1. Sc₂AlN₃ (C2/c, #15), ε_biax = +1% in the (100) plane: PBEsol calculated band gap 0.41 eV
2. MgZnO2 (P3m1), +3% biaxial strain in the (0001) plane: PBE calculated smallest direct gap 1.684 eV; vs experiment: MgZnO2 (alloy, P63mc): band gap = 4.5 eV (film)
3. ordered W₀.₅Mo₀.₅Te₂, atomically thin sheet: HSE06 electron affinity 3.47 eV
4. Au₂AsCl (R3m, #160), with the lattice vectors of Au₂PCl: PBE calculated band gap 0.00 eV
5. MnNiP (Pnma, #62): PBE net moment 0.73 μB/atom
6. Ge₂Sb₂S₅ (Cm, #8): PET-OMat-S (machine-learned potential) volume 24.4 Å³/atom
7. Cd₃S₂Se (P3m1, #156): PBEsol density 5.128 g/cm³, mean distance to the nearest neighbour 2.544 Å, lattice constant a 4.187 Å, lattice constant c 20.49 Å, mean distance from the Cd site to its 4 nearest neighbours 2.564 Å
8. ordered CuInS₀.₅Se₁.₅ (C2, #5): LDA (remark: doubtful: the gap is so narrow that the bands may be crossed or inverted) calculated smallest direct gap 0.020 eV; vs experiment: CuInS0.5Se1.5 (alloy, I-42d): band gap = 1.1 eV (film, 295 K, optical transmission)